First-principles data

Within PET-MAD-S 1.6 (machine-learned potential), In2GaAlN4 (space group R3m) is found to have an atomic volume of 13.2 Å3/atom.
AgPt (space group P4/mmm) was studied in PET-OMAD-S (machine-learned potential), where its atomic volume equals 15.7 Å3/atom.
Within PBEsol, SnSiO4 (space group Cmmm) is found to have an atomic volume of 10.0 Å3/atom.
Within r²SCAN, beta-quartz-type BeF2 is found to have an atomic volume of 12.1 Å3/atom. When it is measured, the volume is 12.43 Å³/atom (diffraction).
Within r²SCAN, ZrSnSi2SO7 (space group Cm) is found to have an atomic volume of 12.7 Å3/atom.
Within r²SCAN, Hf4Ti4C5 (space group C2/m) is found to have an atomic volume of 13.7 Å3/atom.
Within r2SCAN+rVV10, In3AsP2 (space group Cc) is found to have an atomic volume of 26.3 Å3/atom.
hcp Rh (space group P63/mmc) was studied in PBE, where its atomic volume equals 14.1 Å3/atom. When Rh (Fm-3m) is measured, the volume is 13.75 Å³/atom (diffraction).